Calculated properties

When chalcopyrite CuBSe2 (+1.5% (001) biaxial strain) is calculated with r2SCAN, the frequency of the lowest Γ-point optical mode (negative values denote imaginary frequencies) is 74.76 cm^-1, the one-third of the trace of the high-frequency dielectric tensor is 8.791 and the directionally averaged long-wavelength refractive index is 2.965.
We ran r2SCAN on tetragonal RuRhGa2 in P4/mmm (in the RuRhAl2 lattice) and found that its mean density of states in a window of roughly ±0.2 eV centred on EF is 0.286 states/eV per atom and its average Fermi velocity is 7.407 10⁵ m/s.
We ran PBEsol on tetragonal KNa4CuO2Se in P4/mmm (ε_[001] = +3%, uniaxial) (remark: without LO-TO splitting) and found that its highest Γ-point phonon frequency is 623 cm^-1.
We ran r2SCAN+rVV10 on monoclinic ZrTiTe6 in Pm and found that its frequency of the lowest Γ-point optical mode (negative values denote imaginary frequencies) is 36.73 cm^-1.
We ran PBEsol on tetragonal AlInO2 in I4mm (ε_[110] = +1%, uniaxial) (remark: without LO-TO splitting) and found that its highest Γ-point phonon frequency is 612 cm^-1.
We ran LAK on orthorhombic Ru3Pd3Ge2Si in Amm2 and found that its calculated VBM–CBM gap is 0.00 eV.
When cubic Mg3Au4Sn in Im-3m is calculated with r2SCAN, the calculated VBM–CBM gap is 0.00 eV.
We ran SevenNet-0 (machine-learned potential) on BaCaCdSb2 in Cmc21 and found that its VRH shear modulus G is 11.13 GPa, its VRH-averaged elastic modulus E is 29.72 GPa, its Poisson's ratio νH in the Hill approximation is 0.335, its polycrystalline longitudinal sound velocity is 2.933 km s⁻¹, its vt (polycrystal) is 1.462 km s⁻¹ and its Debye temperature ΘD from the average sound velocity is 150.8 K.
When tetragonal InHCl in I4/mmm is calculated with GW (G₀W₀@r2SCAN), the calculated minimum direct band gap is 4.852 eV.
When rhombohedral Ga2Se2Te in R-3m is calculated with LDA, the volume per atom is 22.3 A^3/atom. As measured, Ga2Se2Te (I41md) has a volume of 28.26 Å³/atom (diffraction).
When monoclinic YIn2ScN4 in Pm (in the YIn2GaN4 lattice) is calculated with M11, the calculated minimum direct band gap is 7.480 eV.
When hexagonal SrPdAu4 in P-6m2 is calculated with PBEsol, the volume per atom is 20.1 A^3/atom.
We ran PBEsol+SOC on RbY2CsS4 in P-6m2 and found that its Debye temperature ΘD from the average sound velocity is 288.2 K.
When Ti4Pt4Ge3Si in Pmm2 is calculated with PBEsol, the hole eff. mass (directional harmonic avg.) is 0.674 m_e, the VRH shear modulus G is 66.61 GPa, the VRH-averaged elastic modulus E is 176.8 GPa, the Poisson's ratio νH in the Hill approximation is 0.327 and the polycrystalline longitudinal sound velocity is 5.129 km s⁻¹.
When ZrTi2Te6 in P-31m is calculated with HSE06+D3(BJ), the calculated VBM–CBM gap is 0.00 eV.
We ran r2SCAN on monoclinic TaPtPd4 in P2/m and found that its lattice parameter a is 3.932 Å, its length of lattice vector b is 3.974 Å, its c-axis length is 6.179 Å, its crystallographic density Dx is 14.54 g/cm3, its average nearest-neighbour interatomic distance is 2.732 Å and its avg. distance from Ta to its 12 NNs is 2.761 Å.